DFT results

According to r2SCAN meta-GGA, silicon-site germanium in barium metasilicate (BaSiO₃) (space group P2₁2₁2₁, #19) (12.5% Ge substitution) (remark: doubtful: the cell isn't fully relaxed) has a calculated largest gap near EF of 5.113 eV and a calculated electronic gap between occupied and empty levels of 5.113 eV.

At the HSE06+D3(BJ) level, tin-site scandium (site 2 of 2) in stannic sulfide (SnS₂) (space group R-3m, #166) (substitution level 1/12) shows a calculated largest gap near EF of 1.549 eV, a calculated electronic gap between occupied and empty levels of 0.125 eV, a total spin magnetic moment of the cell of 1 Bohr magnetons and a largest atomic spin magnetic moment of 0.096 Bohr magnetons. As measured, undoped SnS2 (berndtite, P-3m1) has a band gap of 2.1 eV.

At the vdW-DF3-opt1 level, lead-site nickel (site 1 of 2) in trilead tetraoxide (Pb₃O₄) (space group Pbam, #55) (substitution level 1/12) shows a calculated largest gap near EF of 0.628 eV and a calculated electronic gap between occupied and empty levels of 0.628 eV. Experimentally, undoped Pb3O4 (red lead, P42/mbc) has a band gap of 2.14 eV.

At the B3PW91 level, vanadium-site iron in mcbirneyite (copper(II) orthovanadate) (substitution level 1/4) (remark: doubtful: the moment doesn't fit the electron count, so bands are partly filled on this k-mesh) shows a calculated largest gap near EF of 0.871 eV, a calculated electronic gap between occupied and empty levels of 0.000 eV, a total spin magnetic moment of the cell of 2 Bohr magnetons and a largest atomic spin magnetic moment of 1.536 Bohr magnetons. Experiment gives undoped Cu3V2O8 (P-1) a band gap of 2.18 eV (powder, diffuse reflectance).

At the LC-ωPBE level, sulfur-site selenium in Ag₂HgSnS₂Te₂ (space group C2, #5) (substitution level 1/8) shows a calculated largest gap near EF of 5.031 eV and a calculated electronic gap between occupied and empty levels of 5.031 eV.

According to HSE06 hybrid DFT, Sn substituting for As (site 1 of 3) in In6NP2As3 (space group P1) (1 in 12) has a calculated largest gap near EF of 0.208 eV and a calculated electronic gap between occupied and empty levels of 0.000 eV.

According to HSE06 hybrid DFT, a neutral Se vacancy (site 4 of 7) in CdZn6Se7 (space group R3m) (42-atom cell) has a calculated largest gap near EF of 1.897 eV and a calculated electronic gap between occupied and empty levels of 1.897 eV.

According to r2SCAN+D3(BJ)-ATM, a neutral magnesium self-interstitial in magnesium cadmium mercury telluride (MgCd₄HgTe₆) (space group Cm, #8) (36-atom supercell) has a calculated largest gap near EF of 0.733 eV and a calculated electronic gap between occupied and empty levels of 0.733 eV.

At the HSEsol level, boron-site gallium (site 5 of 5) in magnesium heptaboride (MgB₇) (space group Imma, #74) (substitution level 1/56) (remark: doubtful: the cell isn't fully relaxed) shows a calculated largest gap near EF of 1.864 eV and a calculated electronic gap between occupied and empty levels of 1.864 eV. In experiments on undoped MgB7 (Imma), the band gap is 1.9 eV (single crystal, UV-vis spectroscopy).

According to HSE06 hybrid DFT, gallium-site titanium in 2H delafossite copper(I) gallium oxide (substitution level 1/8) (remark: doubtful) has a calculated largest gap near EF of 1.385 eV. In the lab, undoped CuGaO2 (phase not stated) shows an optical gap of 3.6 eV (direct absorption edge, at F and L points).

According to r2SCAN meta-GGA, a neutral magnesium self-interstitial in MgGeNb₂O₈ (space group Cm, #8) (36-atom supercell) (remark: doubtful: two programs disagree under PBEsol) has a calculated largest gap near EF of 3.356 eV.

According to GW (G0W0@r2SCAN), a neutral Se vacancy in KTl2TaSe4 (space group I-42m) (32-atom cell) has a calculated largest gap near EF of 1.811 eV and a calculated electronic gap between occupied and empty levels of 1.131 eV.

According to PBEsol+D3(BJ), 2H-CuAlO2 (space group P63/mmc) has a calculated largest gap near EF of 1.933 eV and a calculated electronic gap between occupied and empty levels of 1.933 eV.

At the mBJ level, ordered In₀.₄Ga₀.₆As (space group Cm, #8) shows a calculated largest gap near EF of 0.914 eV and a calculated electronic gap between occupied and empty levels of 0.914 eV. Experiment gives In0.4Ga0.6As (alloy, F-43m) a band gap of 0.9 eV (polycrystal, direct, n-type, extrapolated to 0 K, optical absorption).

At the vdW-DF-cx level, ordered CdS₀.₂₅Se₀.₇₅ (space group P3m1, #156) shows a calculated largest gap near EF of 0.713 eV and a calculated electronic gap between occupied and empty levels of 0.713 eV.

According to HSE06 hybrid DFT, arsenic-site germanium in silver tetrathioarsenate (Ag₃AsS₄) (space group Pmn2₁, #31) (substitution level 1/4) (remark: doubtful: a missing or small moment may come from starting with too little spin, or none) has a calculated largest gap near EF of 1.601 eV and a calculated electronic gap between occupied and empty levels of 0.000 eV.

At the HSE06 hybrid DFT level, francium thallium iodide (FrTl₃I₄) (space group Cmmm, #65) shows a calculated largest gap near EF of 3.298 eV and a calculated electronic gap between occupied and empty levels of 3.298 eV.

According to vdW-DF-cx, Nb substituting for Mo in La2MoO5 (space group I4/m) (1 in 4) (remark: doubtful: the moment doesn't fit the electron count, so bands are partly filled on this k-mesh) has a calculated largest gap near EF of 1.376 eV and a calculated electronic gap between occupied and empty levels of 0.000 eV.

According to M06-SX, a neutral Te interstitial in Hf3S2Se3Te (space group Cm) (27-atom cell) has a calculated largest gap near EF of 1.215 eV and a calculated electronic gap between occupied and empty levels of 1.215 eV.

At the r2SCAN meta-GGA level, silicon-site sodium in silicon(IV) oxide (SiO₂) (space group P6₃22, #182) (substitution level 1/12) (remark: doubtful: the cell's symmetry or starting geometry may have kept it from a lower structure) shows a calculated largest gap near EF of 4.828 eV and a calculated electronic gap between occupied and empty levels of 0.000 eV. When undoped SiO2 (phase not stated) is measured, the band gap is 9.0 eV (indirect).

According to DD-RSH-CAM, gallium-site zinc in ordered Ga₀.₂₅Al₀.₇₅N (space group Cc, #9) (substitution level 1/4) has a calculated largest gap near EF of 3.068 eV, a calculated electronic gap between occupied and empty levels of 0.000 eV, a total spin magnetic moment of the cell of 1 Bohr magnetons and a largest atomic spin magnetic moment of 0.352 Bohr magnetons. Experimentally, Ga0.25Al0.75N (alloy, wurtzite, P63mc) has a band gap of 5.25 eV (film, 300 K, deep-UV photoluminescence).

At the r2SCAN meta-GGA level, neutral antisite magnesium on the zinc sublattice (site 3 of 3) in magnesium zinc oxide (MgZn₅O₆) (space group C2/m, #12) (36-atom supercell) shows a calculated largest gap near EF of 2.119 eV and a calculated electronic gap between occupied and empty levels of 2.119 eV.

At the DSH level, KNa₂SbCl₆ (space group R3, #146) shows a calculated largest gap near EF of 6.038 eV and a calculated electronic gap between occupied and empty levels of 6.038 eV.

According to HSE06 hybrid DFT, tellurium-site sulfur (site 1 of 7) in cadmium mercury telluride (Cd₆HgTe₇) (space group P1, #1) (substitution level 1/14) has a calculated largest gap near EF of 1.212 eV and a calculated electronic gap between occupied and empty levels of 1.212 eV.

At the r2SCANh level, BaMgF4 (space group Cmc21) shows a calculated largest gap near EF of 9.066 eV and a calculated electronic gap between occupied and empty levels of 9.066 eV. When it is measured, the optical gap is 9.5 eV (absorption onset from transmission and excitation spectra).

At the MS0 level, aluminum-site zinc in AlB₂N₃ (space group P6₃mc, #186) (12.5% Zn substitution) (remark: doubtful) shows a calculated largest gap near EF of 3.555 eV.

According to DD-PBE0, a neutral selenium vacancy defect (site 3 of 4) in ordered Hg₀.₂₅Zn₀.₇₅Se (space group P3m1, #156) (32-atom supercell) has a calculated largest gap near EF of 1.457 eV and a calculated electronic gap between occupied and empty levels of 1.457 eV.

At the r2SCAN+rVV10 level, germanium-site chromium in Zr₃GeO₈ (space group I-42m, #121) (substitution level 1/4) shows a calculated largest gap near EF of 2.188 eV and a calculated electronic gap between occupied and empty levels of 2.188 eV.

According to rVV10, a neutral silver self-interstitial in AgNCO (space group Cmcm, #63) (32-atom supercell) has a calculated largest gap near EF of 1.531 eV and a calculated electronic gap between occupied and empty levels of 0.000 eV. Experiment gives undoped AgNCO (Cmcm) an optical gap of 4.0 eV (optical).

According to DFT (PBEsol), nitrogen-site phosphorus in antiferroelectric sodium cyanide (space group Pmmn, #59) (substitution level 1/16) (remark: doubtful: the cell isn't fully relaxed) has a calculated largest gap near EF of 3.526 eV and a calculated electronic gap between occupied and empty levels of 3.526 eV.

According to HSE12, indium gallium aluminum antimonide (In₄GaAl₃Sb₈) (space group Fmm2, #42) has a calculated largest gap near EF of 1.167 eV and a calculated electronic gap between occupied and empty levels of 1.167 eV.

At the BEEF-vdW level, germanium-site tin (next to 3 S) in Ge₅SSe₃Te (space group R3m, #160) (substitution level 1/20) shows a calculated largest gap near EF of 0.377 eV and a calculated electronic gap between occupied and empty levels of 0.377 eV.